formula; symmetry; system; method; remark; result; lab value
Pt2Cu; -; slab model of the (0001) surface, approx. thickness 13 Å, Ni instead of the outermost Pt; PBEsol; -; "mean distance to the nearest neighbour 2.502 Å; height between the outermost atoms 10.42 Å; distance from a replaced site to the nearest atom of the rest of the film 2.435 Å"; -
Be2PN3; Cmc2_1; Se replacing N (next to 3 Be and 1 P), 1-in-18 replacement; PBEsol; doubtful: two programs disagree under PBEsol; substitution energy 6.55 eV; -
K2CuAgHf2S6; Amm2; -; HSE06; -; "density 4.972 g/cm³; mean distance to the nearest neighbour 2.541 Å; lattice constant a 9.902 Å; lattice constant b 3.758 Å; lattice constant c 14.34 Å; mean distance from Cu to its 4 nearest neighbours 2.312 Å"; -
Cd4Zn2S3Se3; Cm; -; DD-r2SCANH; -; "calculated widest gap near the Fermi level 2.215 eV; calculated gap between filled and empty levels 2.215 eV"; -
Cu2ZnHfS4; P-42m; -; SevenNet-0 (machine-learned potential); -; bulk modulus 71 GPa; -
HfZrSnS6; R3; -; r2SCAN+D3(BJ); -; volume 22.9 Å³/atom; -
RuPtZnAl(110) surface; F-43m; 4.2 Å thick film; rev-vdW-DF2; -; density of states within about 0.2 eV of the Fermi level 0.972 states/eV per atom; -
Ti3GaO; Cmcm; -; r2SCAN; -; "lattice constant a 3.106 Å; lattice constant b 10.51 Å; lattice constant c 8.221 Å; density 5.674 g/cm³; mean distance to the nearest neighbour 2.210 Å; shortest distance between two atoms 2.103 Å"; a = 3.095, b = 10.644, c = 8.321 Å (on the paper's own axes)
TiMo3S4Se4; P3m1; neutral vacant Se site (site 1 of 4), 36-atom supercell; r2SCAN+D3(BJ); -; density of states within about 0.4 eV of the Fermi level 0.184 states/eV per atom; -
Li2Ta3N5; C2/m; Nb substituting for Ta (site 2 of 3), 8.33% Nb; HSE06; -; density of states within about 0.4 eV of the Fermi level 0.088 states/eV per atom; -
BaPd3Ge; Imma; Au substituting for Pd (site 2 of 2), 1 in 18; r2SCAN; -; density of states within about 0.4 eV of the Fermi level 0.401 states/eV per atom; -
SrAu2SiSe4; I222; (100) surface, 16.4 Å film; HSE06; -; ionization energy 5.55 eV; -
Pt2CoCu4; C2/m; -; PBEsol; -; "density of states within about 0.4 eV of the Fermi level 0.623 states/eV per atom; spin polarisation near the Fermi level -40.53 %; largest spin moment on one atom 1.646 μB"; -
K2PbSnAs2(11-20) surface; P3m1; 4.2 Å thick film; BLYP; -; electron affinity 2.43 eV; -
Ti2SiAs3; P-4m2; neutral vacant Si site, 24-atom supercell; HSE06; -; density of states within about 0.4 eV of the Fermi level 0.266 states/eV per atom; -
Hf3Pd2NiGaAl2; Amm2; -; PET-OMat-S (machine-learned potential); without LO-TO splitting; top optical phonon 293 cm-1; -
ZrGe2Si3N8; Imm2; O replacing N (next to 1 Ge and 3 Si), 1-in-16 replacement; HSE06; -; "calculated widest gap near the Fermi level 2.749 eV; calculated gap between filled and empty levels 0.000 eV"; -
SrPtAl2Si; I4mm; -; HSE06; doubtful: it includes the strain energy of another functional's geometry; energy of formation -0.84 eV/atom; -
Sc3SeS2(100) surface; Immm; 7.4 Å thick film; PET-OMat-S (machine-learned potential); -; surface energy 0.90 J/m2; -
Pb3SnSSe3; Cm; (010) surface, 4.2 Å film; HSE12+SOC; doubtful: it includes the strain energy of another functional's geometry; surface energy 0.12 J/m2; -
Ti2Pt3(001) surface; Cmcm; 4.6 Å thick film; PET-MAD-S 1.6 (machine-learned potential); -; surface energy 1.53 J/m2; -
cubic BaF2; Fm-3m; (110) surface, 4.3 Å film; r2SCAN; -; surface energy 0.46 J/m2; BaF2 (fluorite, Fm-3m): surface energy 0.28 J/m² (controlled cleavage)
Ti3Mo2C5; C2/m; -; PET-OMAD-S (machine-learned potential); -; bulk modulus 270 GPa; -
TaWC2; -; slab model of the (11-20) surface, approx. thickness 7 Å, Nb instead of the outermost Ta; HSE06; -; density of states within about 0.2 eV of the Fermi level 0.397 states/eV per atom; -
HfNb2VN4; P3m1; neutral N self-interstitial, relative to the pure elements, supercell of 32 atoms; HSE06; doubtful: it includes the strain energy of another functional's geometry; defect formation energy 4.52 eV; -
Ti2HfCN2; P-3m1; -; HSE03; -; "density of states within about 0.4 eV of the Fermi level 0.282 states/eV per atom; shear modulus (Hill average) 199.8 GPa; Young's modulus (Hill average) 484.9 GPa; elastic constant C11 542.3 GPa; elastic constant C12 146.4 GPa; elastic constant C13 159.3 GPa"; -
SrAu2Ga2; Cmme; Al replacing Ga (5-fold site), 1-in-12 replacement; r2SCAN; -; density of states within about 0.4 eV of the Fermi level 0.397 states/eV per atom; -
anhydrous calcium sulfate (CaSO4); P6_422; Na replacing Ca, 1-in-6 replacement; MACE-MPA-0 (machine-learned potential); -; substitution energy 4.16 eV; -
Ag2CdSiS3Te(010) surface; Cm; 3.9 Å thick film; HSE06; -; surface energy 0.33 J/m2; -
HfRhPtIn; -; slab model of the (100) surface, approx. thickness 8 Å, Pb instead of the outermost In; PBEsol; -; work function 4.31 eV; -
ScCuB(100) surface; Cmcm; 3.4 Å thick film; r2SCAN; -; work function 3.40 eV; -
Fe8In; C2/m; -; HSE06; -; "density of states within about 0.4 eV of the Fermi level 0.422 states/eV per atom; spin polarisation near the Fermi level -51.09 %; largest spin moment on one atom 3.023 μB"; -